DFT results

| formula | space group | system | method | result | experimental value |
|---|---|---|---|---|---|
| tetragonal ordered CdS0.8Se0.2 | No. 119 | - | PBEsol | average volume per atom 25.5 A^3/atom | - |
| cubic ordered Sn0.25Si0.75C | No. 215 | -3.6% uniaxial deformation along [111], cell otherwise fixed | GW (G0W0 from PBE) | calculated lowest direct bandgap 2.344 eV | - |
| α-Si3N4 | P31c | - | GLLB-SC | calculated VBM–CBM gap 7.37 eV | optical gap = 5.6 eV (powder, diffuse reflectance edge) |
| ZrTi4N5 | Immm | at 1.5 GPa | PET-MAD-S 1.6 (machine-learned potential) | average volume per atom 10.1 A^3/atom | - |
| monoclinic Hg10SSe8Te | No. 8 | - | Stillinger-Weber (force field) | lowest Γ-point phonon frequency excluding acoustic modes (imaginary reported as negative) 34.01 cm⁻¹ | - |
| cubic ZnAg | No. 221 | with the lattice vectors of HfZn | optB88-vdW | bulk modulus K 48 GPa | - |
| Y2GaAlN4 | Imma | Imma order with 46% unlike pairs | PBEsol | density 5.939 g/cm³; mean NN distance 2.211 Å; unit cell dimension a 6.359 Å; lattice parameter b 6.415 Å; c-axis length 9.062 Å | - |
| monoclinic ordered W0.4Mo0.6 | No. 12 | uniaxially strained by -1.5% along [100] | EAM (force field) | total energy per atom referenced to zero strain 4.184 meV per atom; axial stress under uniaxial loading (tensile positive) -5.626 GPa | - |